scandium(III) chloride (ScCl3) [R-3, No. 148] by GGA-PBE -> volume 31 Å³ per atom [measured: volume = 26.11 Å³/atom (293 K, diffraction)]
WOCl4 [I4] by HSE06+D3 (remark: D3 may have made this false; without LO-TO splitting) -> highest zone-center phonon frequency 868 cm⁻¹
D022 niobium trialuminide [I4/mmm, No. 139] by PET-OMATPES (a learned potential that was trained on r2SCAN), at its own relaxed structure and not DFT's -> volume 16 Å³ per atom
post-perovskite CaPtO3 by vdW-DF2 -> lattice constant a 3.243 Å, lattice constant b 10.172 Å, lattice constant c 7.552 Å [measured: a = 3.126, b = 9.92, c = 7.351 Å (on the paper's own axes)]
corundum-type Mg4Ta2O9 by MS2 -> volume 11 Å³ per atom [measured: volume = 10.82 Å³/atom (diffraction)]
bismuthinite (bismuth trisulfide) [Pnma, No. 62], structure from r2SCAN with the rVV10 vdW correction by G₀W₀@r2SCAN -> calculated band gap 2.0 eV [measured: band gap = 1.3 eV (direct)]
magnesia (MgO) [Fm-3m, No. 225] by RPBE -> isotropic shear modulus 109 GPa, isotropic Young's modulus 259 GPa, isotropic Poisson's ratio 0.189, elastic constant C11 243 GPa, elastic constant C12 86.6 GPa, elastic constant C13 86.6 GPa [measured: shear modulus = 130 GPa (rock salt, 293 K), Young's modulus = 310 GPa (ceramic, typical value), Poisson's ratio = 0.183 (rock salt, 300 K, Hill average from single-crystal constants, ultrasonic pulse), C11 = 297.1 GPa (rock salt, single crystal, 293 K), C12 = 95.1 GPa (periclase, single crystal, 298 K)]
rocksalt lead(II) telluride by rev-vdW-DF2 -> longitudinal speed of sound 3.06 km/s, transverse speed of sound 1.78 km/s, Debye temperature 171 K [measured: longitudinal speed of sound = 2910 m/s (rock-salt, ultrasonic), transverse speed of sound = 1610 m/s (rock-salt, ultrasonic), Debye temperature = 125 K (cubic, single crystal)]
cesium iodate (CsIO3) [R3m, No. 160] by HSE -> volume 21 Å³ per atom [measured: volume = 20.37 Å³/atom (296 K, diffraction)]
NaSmP2S6 [P21/c], on the r2SCAN structure by LC-ωPBE (remark: 4f levels left out) -> calculated least direct gap 9.00 eV
corundum-type vanadium trioxide by PBE+U -> spin moment of V 1.47 μB [measured: ordered moment = 1.2 μB (for V)]
Tl2Hg3Se4 [C2/c], on the r2SCAN+rVV10 structure by DD-r2SCANH with spin-orbit coupling -> calculated band gap 1.8 eV [measured: optical gap = 1.57 eV (at an unstated temperature)]
Hf2Au [I4/mmm, No. 139] by r2SCAN-L -> lattice constant a 3.237 Å, lattice constant c 11.742 Å [measured: a = 3.231, c = 11.606 Å (X-ray powder diffraction)]
Cs2AgVS4 [Fddd] by revTPSS -> volume 32 Å³ per atom [measured: volume = 30.87 Å³/atom (diffraction)]
La2ZrS5 [Pnma, No. 62] by HSEsol -> volume 21 Å³ per atom [measured: volume = 21.71 Å³/atom (100 K, diffraction)]
terbium orthophosphate (TbPO4) [I4_1/amd, No. 141] by HSE06+D3 (remark: 4f levels left out) -> calculated band gap 8.0 eV